Computed values

In experiments on ZrS3 (P21/m), a = 5.12, b = 3.62, c = 8.98 Å (powder X-ray diffraction, on the paper's own axes). In experiments on unstrained ZrS3 (monoclinic, P21/m), the density is 3.66 g/cm³ (298 K). Calculations on ZrS3 (P21/m) (+2% uniaxial strain along [100]) with HSE06+D3 yield a cell length a of 5.226 Å, a unit cell dimension b of 3.612 Å, a lattice constant c of 9.130 Å, a density ρ of 3.638 g/cc, a mean distance to the closest neighbouring atom of 2.319 Å and a distance from zirconium to the closest atom in its first coordination shell of 2.590 Å.
With HSE06, we obtain for Lu<sub>2</sub>O<sub>2</sub>Te (P-3m1) (+0.5% biaxial strain in the (10-10) plane) a theoretical energy band gap of 0.96 eV.
With MS0, we obtain for Mn<sub>4</sub>ZrMg (F-43m) an atomic volume of 13.2 Å³ per atom.
With PET-OMat-S+D3(BJ) (machine-learned potential), we obtain for SnCdLiNaS<sub>3</sub>Se (P1) a θ<sub>D</sub>^el of 182.5 K.
Calculations on FeCo<sub>2</sub>MnN (P4/mmm) with PBEsol+SOC yield a theoretical energy band gap of 0.00 eV.
With LDA, we obtain for CuZr<sub>2</sub>Hf (P4/mmm) (+0.8% biaxial strain in the (001) plane) (remark: without LO-TO splitting) a highest-frequency Γ mode without LO–TO splitting of 184 cm^-1.
Calculations on Sn4CdTe5 (I4/m) with r²SCAN (remark: without LO-TO splitting) yield a highest-frequency Γ mode without LO–TO splitting of 106 cm^-1.
Calculations on AuScBa<sub>2</sub>O<sub>6</sub> (Fm-3m) with PBEsol yield a stiffness matrix element C44 of 82.72 GPa, a Poisson's ratio (Hill) of 0.258, a longitudinal acoustic velocity (polycrystalline average) of 5.958 km/s, a v<sub>t</sub> (polycrystal) of 3.403 km/s and a θ<sub>D</sub>^el of 473.4 K.
Calculations on Li4BaP2 (R-3m) with PBEsol yield a m<sub>e</sub>* of 0.41 m_0.
Calculations on Cd2Ge2AsP3 (C2) (-1% uniaxial strain along [100]) with PBEsol yield a theoretical smallest valence-to-conduction band gap at the same k-point of 0.527 eV.
With HSEsol, we obtain for Au<sub>2</sub>RaI<sub>6</sub> (I4/mmm) (remark: doubtful: the cell's symmetry or starting geometry may have kept it from a lower structure) an atomic volume of 36.7 Å³ per atom.
With PET-OMAD-S (machine-learned potential), we obtain for Ga<sub>4</sub>V<sub>2</sub>Ca (I4/mmm) (remark: without LO-TO splitting) a highest-frequency Γ mode without LO–TO splitting of 265 cm^-1.